Calculated properties

Crystal	Space group	Case	lab value	Functional	Remark	Result
Zr3MoN6	Pna21, no. 33	-	-	r²SCAN	-	calculated least direct gap 1.41 eV
ordered Sr0.5Ca0.5S	Pmmn, no. 59	-	-	r²SCAN	-	bulk modulus 56 GPa
Sr3RhO5	C2/c, no. 15	-	-	r²SCAN	-	volume 14.6 Å³ per atom
MgRu2O8	P1, no. 1	-	-	r2SCAN+rVV10	-	net magnetic moment 0.18 μB per atom
LaPtNbO6	P-1, no. 2	-	-	r²SCAN	-	net magnetic moment 0.00 μB per atom
MnO	P63/mmc	-	MnO (rock-salt, Fm-3m): ordered moment 4.7 μB (for Mn)	r2SCAN+U	-	largest atomic moment 4.24 μB; magnetisation 0.00 T; lead of parallel spins over the best other order -89.2 meV per magnetic atom
MnRh3Sb4	P21, no. 4	-	-	r2SCAN+rVV10	-	volume 19.3 Å³ per atom
TaSi	P-6m2, no. 187	-	-	r²SCAN	-	density 10.95 g/cm³; energy above competing phases 326 meV/atom; cohesive energy 6.57 eV/atom; states at Fermi level 0.37 per eV per atom
Sn2GeO6	P21212, no. 18	-	-	r2SCAN+rVV10	-	density 6.83 g/cm³; energy above competing phases 7 meV/atom; cohesive energy 5.05 eV/atom
TiNbS	P4/nmm, no. 129	-	-	r²SCAN	-	shear modulus 46 GPa; Young's modulus 111 GPa
tin dioxide	P-31m, no. 162	-	SnO2 (tetragonal, hexagonal or orthorhombic): density 6.95 g/cm³	r2SCAN+U+rVV10	-	density 7.09 g/cm³
ZnCO3·5H2O	P1, no. 1	-	-	HSE	-	calculated least direct gap 6.22 eV
Y3ScSi3	Pnma	-	-	r²SCAN	-	volume 22.3 Å³ per atom
TiFeCoGe	F-43m, no. 216	-	-	r²SCAN	-	formation energy -0.38 eV per atom
VCoP	Pnma	double counting: fixed, kelvin: 600	-	PBEsol+DMFT at 600 K with a fixed double counting, paramagnetic	-	paramagnet's gap by DMFT 0.0 eV; mass enhancement by DMFT 1.60; electronic heat capacity coefficient γ by DMFT, per formula unit 12.9 mJ/(mol K²); paramagnet's largest lasting local moment along one axis by DMFT 0.50 μB; largest instantaneous local moment along one axis by DMFT 1.94 μB
beryllium silicon nitride	R-3m, no. 166	(10-11)-oriented surface	-	r²SCAN	perhaps lowered by a distortion	surface energy 2.91 J/m²
Rb2TlBi2F10	Pmmm	start: HSE06	-	derived from G₀W₀@HSE06	-	widening of HSE06's gap by G0W0 2.08 eV
Co6RhPt	P4/mmm, no. 123	(113)-oriented surface	-	r²SCAN	-	work function 4.80 eV
MgAl2Si2	P42/nmc	-	-	r²SCAN	-	volume 21.4 Å³ per atom
Be7BP3	R3m, no. 160	-	-	r²SCAN	-	calculated least direct gap 0.42 eV
VSnAs2	P21, no. 4	-	-	r2SCAN+rVV10	-	largest atomic moment 1.67 μB; magnetisation 0.00 T; size of the spin polarisation at Fermi level 0.00 %
Sc2ZrFe4Ru2Sb3	I4/mmm, no. 139	double counting: fixed, bands: r2scan, kelvin: 600	-	r2SCAN+DMFT at 600 K with a fixed double counting	-	magnetic ions' share of the states at the poorer edge of the gap by DMFT, taken as 0 if there is no gap or a wide band sets it 0.00 %
BaMnO2	Pna21, no. 33	-	-	HSE	-	calculated band gap 2.71 eV
CaGeO3	C2/c	-	CaGeO3 (P-1): formation enthalpy -1280 kJ/mol (298 K, thermochemical tables)	r²SCAN	-	formation energy -2.52 eV per atom
BaNi3Ir2O12	P-3, no. 147	-	-	r²SCAN	-	formation energy -1.13 eV per atom
Mg2MoCr3C2	P63/mmc, no. 194	-	-	r²SCAN	-	largest atomic moment 2.17 μB; magnetisation 0.00 T; size of the spin polarisation at Fermi level 0.00 %; lead of parallel spins over the best other order -90 meV per magnetic atom
Mn2SnSiO6	I41/acd	-	-	r2SCAN+U+rVV10	-	volume 11.4 Å³ per atom
GeV3OS4	Pm, no. 6	-	-	r2SCAN+rVV10	-	net magnetic moment 0.00 μB per atom
allabogdanite (diiron phosphide)	-	-	Fe2P (P-62m): saturation moment per atom 0.98 μB (single crystal, 4.2 K, magnetization along the principal axes)	r²SCAN	-	net magnetic moment 1.02 μB per atom
Co3Fe7SbO16	P63mc	-	-	r2SCAN+U	-	bulk modulus 176 GPa
YBiCo2Se5	P21/m, no. 11	-	-	r2SCAN+rVV10	-	largest atomic moment 2.34 μB; magnetisation 0.00 T; lead of parallel spins over the best other order -79 meV per magnetic atom
RuIrTeO6	P21/c, no. 14	-	-	r2SCAN+rVV10	-	formation energy -1.00 eV per atom